DFT results

We ran GGA-PBEsol on Ba5Sr2Au2 (P-3m1) and found that its C44 is 5.74 GPa, its Poisson's ratio (Voigt–Reuss–Hill average) is 0.315, its longitudinal wave velocity of the polycrystalline aggregate is 2.027 km/s, its transverse elastic wave velocity in the polycrystal is 1.052 km/s and its elastic Debye temperature θD is 96.00 K.

We ran r²SCAN on a 2D sheet of CdPb₂O₂I₂ (#12) (1 layer) and found that its conduction-band effective mass is 0.41 m₀.

We ran GGA-PBEsol on Au incorporated on the Zn sublattice (Au_Zn) in ZnZrSc₄ (#123) (1 in 4) and found that its near-Fermi-level density of states (DOS, window half-width ≈ 0.4 eV) is 1.345 states/eV per atom.

When a (0001)-oriented surface of Pt₂Te (#194) (17.4 Å film) is calculated with mBEEF (remark: doubtful: it includes the strain energy of another functional's geometry), the surface energy γ is 1.91 J/m2.

Experimentally, RbI3 (Pnma) has a formation enthalpy of -346.4 kJ/mol, or -0.8976 eV/atom (298.15 K, National Bureau of Standards evaluation of solid-state cell and decomposition-pressure data). When RbI₃ (#62) is calculated with HSE, the heat of formation is -0.95 eV per atom.

We ran GGA-PBEsol on Sc₄NS (#12) and found that its lowest zone-center optical phonon frequency (negative if imaginary) is 161.5 cm⁻¹.

We ran r²SCAN on Ga substituting for Ni (site 2 of 5) in Fe4Co2PtNi9 (Pmmm) (5.56% Ga) and found that its near-Fermi-level density of states (DOS, window half-width ≈ 0.4 eV) is 0.547 states/eV per atom, its spin polarization around the Fermi energy is -47.56 %, its total magnetic moment per cell is 44.27 μ_B and its maximum site-projected spin moment is 3.231 μ_B.

We ran HSE12 on SnRhIrLaP (#129) and found that its calculated band gap is 0.00 eV.

We ran HSE on the (001) surface of Hf2Ta2C3 (C2/m) (15.9 Å film) and found that its calculated band gap is 0.00 eV.

When In incorporated on the Al sublattice (In_Al) in AlPd₃Pt₄ (#12) (1 in 4) is calculated with HSE (remark: doubtful: it includes the strain energy of another functional's geometry), the substitutional energy is 1.37 eV.

When a neutral vacant Pd site (Va_Pd) (site 3 of 5) in Pd₁₄CrTe (#123) (32-atom cell) is calculated with PBEsol+DMFT, the maximum dynamically screened moment of a d shell in the paramagnetic state is 4.429 μ_B and the largest instantaneous d-shell magnetic moment is 4.502 μ_B.

We ran PET-OMat-S (machine-learned potential) on GaInAuCa (#36) and found that its Voigt–Reuss–Hill shear modulus is 26.18 GPa, its isotropic Young's modulus in the Voigt–Reuss–Hill (VRH) scheme is 67.95 GPa, its Poisson's ratio (Voigt–Reuss–Hill average) is 0.298, its longitudinal wave velocity of the polycrystalline aggregate is 3.414 km/s, its transverse elastic wave velocity in the polycrystal is 1.832 km/s and its elastic Debye temperature θD is 215.9 K.

We ran r²SCAN on Se substituting for As (site 2 of 2) in In7As2Sb5 (P1) (1 in 4) (remark: doubtful) and found that its substitutional energy is -0.12 eV.

We ran r2SCAN+D4 on a neutral vacant Si site (Va_Si) in Cu₅Si (#189) (36-atom cell) and found that its near-Fermi-level density of states (DOS, window half-width ≈ 0.4 eV) is 0.288 states/eV per atom.

We ran r²SCAN on a neutral Nb-on-Se antisite (site 2 of 3) in a sheet of Nb2Mo3S7Se3 (30-atom cell) (remark: doubtful) and found that its work function φ is 5.90 eV.

When Sr incorporated on the Ba sublattice (Sr_Ba) (4-fold site) in palmierite-type Nb₂Ba₃O₈ (#166) (1 in 6) is calculated with LDA (remark: doubtful: it includes the strain energy of another functional's geometry), the substitutional energy is 0.05 eV.